DFT results

| formula | space group | system | method | remark | result | measured |
|---|---|---|---|---|---|---|
| Sc<sub>4</sub>CNSe<sub>2</sub> | P2/m | neutral Sc-site vacancy (next to 2 C and 1 N), 32-atom simulation cell | LDA | - | density of states within about 0.4 eV of the Fermi energy 0.188 states/eV per atom | - |
| zinc-blende InAs | F-43m | Re substituting for In, 3.7% Re | PBEsol | doubtful | total spin magnetic moment of the cell 0.491 μB; max. atomic spin moment m<sub>s</sub> 0.147 μB | - |
| Pd2GeSi | P4mm | (110) surface, 14.5 Å film | HSE06 | - | computed VBM–CBM gap 0.0 eV | - |
| Zr<sub>2</sub>WVC<sub>4</sub> | - | (11-20) thin film, thickness ~8 Å, Hf replacing the outermost Zr atoms | HSE12s | - | WF 3.7 eV | - |
| SrSiV<sub>2</sub>O<sub>8</sub> | P-3 | neutral O-site vacancy (3-fold site), 36-atom simulation cell | r2SCAN | - | total spin magnetic moment of the cell 2 μB | - |
| Ti<sub>2</sub>AgAl<sub>3</sub> | P3m1 | Hf replacing Ti (site 2 of 2), 1/8 substitution | HSE06 | - | substitution energy 0.2 eV | - |
| LaNi<sub>2</sub>SnP | P4/nmm | (100) slab, thickness t = 4.3 Å | LDA | doubtful: it includes the strain energy of another functional's geometry | γ<sub>surf</sub> 1.2 J m-2 | - |
| T′-La<sub>2</sub>CuO<sub>4</sub> | I4/mmm | Na replacing La, 1/10 substitution | r2SCAN | - | substitution energy 9.1 eV | - |
| MgPd4Zn2Ga | P4/mmm | neutral Pd vacancy, 32-atom cell, from the pure elements | r2SCAN | - | formation enthalpy 1.7 eV | - |
| Sc<sub>5</sub>PSe<sub>4</sub> | I4/m | (100) slab, thickness t = 12.8 Å | PET-OMAD-S (machine-learned potential) | - | γ<sub>surf</sub> 1.0 J m-2 | - |
| Cu<sub>2</sub>CdGeSe<sub>4</sub> | Pc | Ag replacing Cd, 1/4 substitution | r2SCAN+rVV10 | doubtful: it includes the strain energy of another functional's geometry | substitution energy 1.1 eV | - |
| ZnCP2 | I-42d | - | PET-OMAD-S (machine-learned potential) | - | arithmetic mean of the Voigt and Reuss shear moduli 11.15 GPa; Young's modulus E in the Hill approximation 30.13 GPa; single-crystal elastic constant C11 34.30 GPa; single-crystal elastic constant C12 23.84 GPa; single-crystal elastic constant C13 35.75 GPa; single-crystal elastic constant C33 93.61 GPa | - |
| ordered LaFeGe<sub>0.5</sub>Si<sub>0.5</sub> | P4mm | neutral Fe self-interstitial, supercell size: 24 atoms, reference: pure elements | HSE06 | doubtful: it includes the strain energy of another functional's geometry | formation enthalpy 3.2 eV | - |
| Al2PSb | Cm | Se substituting for P (site 1 of 3), 11.1% Se | HSE06 | - | computed largest energy gap near the Fermi level 1.255 eV; computed energy gap between occupied and unoccupied states 0.000 eV | - |
| Cu<sub>7</sub>In | Fm-3m | Mn replacing Cu (next to 10 Cu and 2 In), 1/28 substitution | HSE06 | doubtful: it includes the strain energy of another functional's geometry | substitution energy 0.1 eV | - |
| Mg<sub>2</sub>MnBr<sub>6</sub> | P-31m | - | SCAN+rVV10 | - | heat of formation -1.7 eV/atom | - |
| TaPt<sub>2</sub>Se<sub>3</sub>Te<sub>3</sub> | Cm | (010) slab, thickness t = 3.8 Å | SOGGA | doubtful: it includes the strain energy of another functional's geometry | γ<sub>surf</sub> 0.4 J m-2 | - |
| SrO2 | C2/c | (010) surface, 3.8 Å film | PBEsol | - | γ<sub>surf</sub> 0.8 J m-2 | - |
| CaPd<sub>7</sub> | Fm-3m | Au replacing Pd (next to 12 Pd), 1/28 substitution | HSE06 | - | density of states within about 0.4 eV of the Fermi energy 0.784 states/eV per atom | - |
| Ti<sub>3</sub>Co<sub>2</sub>Cu | P4/mmm | - | PBEsol | - | bulk elastic modulus 173 GPa | - |
| Ti<sub>3</sub>Ge | I4/mmm | - | PBEsol | - | density of states within about 0.4 eV of the Fermi energy 1.145 states/eV per atom | - |
| MgLaY | - | (100) film, about 8 Å thick, with Cd for the outermost Mg | MS1 | - | WF 3.0 eV | - |
| hexagonal WSi<sub>2</sub> | - | Sn replacing Si, 2.78% Sn doping | HSE06 | - | computed largest energy gap near the Fermi level 0.384 eV; computed energy gap between occupied and unoccupied states 0.384 eV | WSi2 (hexagonal, P6222): band gap = 0.4 eV (film, thermal gap from intrinsic region above 800 K, metastable phase, sheet resistivity vs temperature) |
| NaCuZrS<sub>3</sub> | Cmcm | Hg replacing Cu, 1/6 substitution | r2SCAN | - | computed largest energy gap near the Fermi level 0.910 eV; computed energy gap between occupied and unoccupied states 0.000 eV | undoped NaCuZrS3 (Cmcm): band gap = 1.4 eV (powder, diffuse reflectance) |
| NiTl2OsO6 | Fm-3m | neutral Tl vacancy, 40-atom cell, from the pure elements | r2SCAN | not the ground state; doubtful | formation enthalpy 2.0 eV | - |
| SrO<sub>4</sub>Cl<sub>2</sub> | - | neutral Sr-site vacancy in a sheet, supercell size: 28 atoms, reference: pure elements | SCAN | doubtful: it includes the strain energy of another functional's geometry | formation enthalpy 9.0 eV | - |
| Na<sub>2</sub>AgCl<sub>3</sub> | C2/m | Zn replacing Ag, 1/5 substitution | MS0 | - | total spin magnetic moment of the cell 0.998 μB; max. atomic spin moment m<sub>s</sub> 0.419 μB | - |
| Sc<sub>2</sub>Zr<sub>2</sub>N<sub>3</sub> | C2/m | - | r2SCAN | - | density of states within about 0.2 eV of the Fermi energy 0.360 states/eV per atom | - |
| Pb<sub>4</sub>MgSe<sub>3</sub>S<sub>2</sub> | P1 | - | PET-MAD-S 1.6 (machine-learned potential) | - | arithmetic mean of the Voigt and Reuss shear moduli 23.28 GPa; Young's modulus E in the Hill approximation 59.41 GPa; ω<sub>max</sub>(Γ) of the simulation cell 227.5 cm^-1; ΔH<sub>mix</sub> relative to Pb<sub>4</sub>MgS<sub>5</sub> (I4) and Pb<sub>4</sub>MgSe<sub>5</sub> (I4) 1.772 meV per atom; ν (Hill average) 0.276; longitudinal acoustic velocity (polycrystalline average) 3.259 km/s | - |
| Na3ScF6 | P21/c | (001) surface, 4.1 Å film | HISS | - | computed VBM–CBM gap 8.7 eV | - |
| Pd<sub>7</sub>WAl<sub>16</sub> | Fmmm | close dopant pair | AM05 | doubtful: it includes the strain energy of another functional's geometry | pair association energy (negative favors association) -0.576 eV | - |
| Pd2In3 | P-3m1 | Ag substituting for In (11-fold site), 1 in 27 | PBEsol | - | density of states within about 0.4 eV of the Fermi energy 0.270 states/eV per atom | - |